formula & symmetry & case & method & remark & result & observed \\
\hline
Nb-Mo-Ru compound Nb$_{2}$MoRu & Fm-3m, cubic & - & rSCAN & - & calculated band gap 0.00 eV & - \\
calcium cadmium zinc sulfide CaCdZn$_{2}$S$_{4}$ & Amm2, orthorhombic & uniaxial strain ∥ [100]: -1.5% & r2SCAN+D4 & - & mean electronic relative permittivity 5.025; long-wavelength refractive index (mean over directions) 2.242 & - \\
ZrNb$_{3}$C$_{2}$N$_{2}$ & P3m1, trigonal & fixed TaNb$_{3}$C$_{2}$N$_{2}$ cell & BEEF-vdW & - & density of states within about 0.2 eV of the Fermi level 0.618 states/eV per atom & - \\
Zr-Ag-Al compound ZrAgAl & P-6m2, hexagonal & uniaxial strain ∥ [0001]: +0.75% & r²SCAN & - & volume 18.7 Å³/atom & - \\
potassium mercury tin selenide K$_{2}$HgSnSe$_{4}$ & I-42m, tetragonal & 1 GPa & PET-OMAD-S (machine-learned potential) & - & volume 26.6 Å³/atom & K2HgSnSe4 (I-42m) at ambient pressure: volume 28.27 Å³/atom (diffraction) \\
Pt-Ag compound PtAg$_{5}$ & P-62m, hexagonal & - & r²SCAN & - & resistivity times mean free path, ρλ (along c) 11.36 10⁻¹⁶ Ω m² & - \\
Ru3Cu2Ag & P3m1 & on the lattice of Ru3Ir2Ag & LDA (VWN) & - & magnetic moment 0.00 μB/atom & - \\
Heusler HfPd$_{2}$Sn & - & +1.6% biaxial strain parallel to (001) & GGA-PBEsol & - & density of states within about 0.2 eV of the Fermi level 0.394 states/eV per atom; mean Fermi velocity 5.147 10⁵ m/s; energy relative to the unstrained cell -0.945 meV/atom; mean in-plane stress, positive in tension -0.370 GPa & - \\
D022 niobium trialuminide & - & -2.4% biaxial strain parallel to (110) & HSE & without LO-TO splitting & highest zone-center phonon 409 cm-1 & - \\
VCr2 & Fd-3m & on the lattice of NbCr2 & r²SCAN & doubtful; without LO-TO splitting & highest zone-center phonon 372 cm-1 & - \\
yttrium scandium oxide YSc$_{3}$O$_{6}$ & R-3, rhombohedral & - & GGA-PBEsol & - & lowest optical phonon at the zone centre (negative if imaginary) 134.6 cm⁻¹; mean lattice thermal conductivity at 300 K 9.095 W/(m K); lattice thermal conductivity across the c axis at 300 K 10.32 W/(m K); lattice thermal conductivity along the c axis at 300 K 6.650 W/(m K); mean lattice thermal conductivity at 300 K with a single isotope of each element 9.097 W/(m K) & - \\
Pt-Al compound Pt$_{2}$Al$_{3}$ & I4/mmm, tetragonal & - & PET-OMat-S (machine-learned potential) & - & lowest optical phonon at the zone centre (negative if imaginary) 71.97 cm⁻¹ & - \\